cubic sodium thiophosphate [#215]; HSE; calculated electronic band gap 4.33 eV; vs measured: Na3PS4 (P-421c): band gap 4.05 eV (powder, UV-vis diffuse reflectance)
hexagonal CaHfS₂ [#194]; HSE; calculated electronic band gap 0.00 eV
tetragonal CsAgBr₃ [#139]; HSE; calculated electronic band gap 0.00 eV
orthorhombic antiperovskite Ca₃AsN; HSE; calculated electronic band gap 1.68 eV
orthorhombic boron oxyfluoride [#36]; r2SCAN+rVV10; calculated electronic band gap 7.94 eV
monoclinic sodium hafnate [#12]; HSE; calculated electronic band gap 6.26 eV
monoclinic lithium tetrafluoroaurate [#12]; HSE; calculated electronic band gap 4.23 eV
LiScTi2O6 [Pmc21]; QSGW; calculated electronic band gap 6.22 eV
hexagonal HfPdAl [#189]; r²SCAN; calculated electronic band gap 0.00 eV
triclinic Li₂SrBeF₆ [#1]; HSE; calculated electronic band gap 9.11 eV
monoclinic La₃SbSe₃ [#5]; HSE; calculated electronic band gap 0.85 eV
lakargiite (calcium zirconate); HSE; calculated electronic band gap 5.68 eV
tetragonal LiLuGeO₄ [#82]; r²SCAN; calculated electronic band gap 4.63 eV
rhombohedral TlSn₂IrS₆ [#148]; r2SCAN+rVV10; calculated electronic band gap 1.73 eV
KTaS3 [Cmcm]; r2SCAN+rVV10; calculated electronic band gap 0.75 eV
orthorhombic Hg₃Au₂S₄ [#50]; HSE; calculated electronic band gap 2.36 eV
orthorhombic K₂Li₃InTe₄ [#72]; HSEsol; calculated electronic band gap 2.40 eV
Pd7Ga [P-6m2]; GGA-PBE; calculated electronic band gap 0.00 eV
tetragonal CoNi₆Pd [#123]; r²SCAN; calculated electronic band gap 0.00 eV
monoclinic Sr₃Lu₈O₁₅ [#8]; DD-r2SCANH with spin-orbit coupling; calculated electronic band gap 5.69 eV
Ti4IrPtB2 [I4/mcm]; r²SCAN; calculated electronic band gap 0.00 eV
tetragonal Na₂Li₂BaTe₃ [#99]; HSE; calculated electronic band gap 2.39 eV
RbIF4 [I4/mcm]; HSE; calculated electronic band gap 4.55 eV
ScRhO3 [R-3], no spin; r²SCAN; calculated electronic band gap 1.88 eV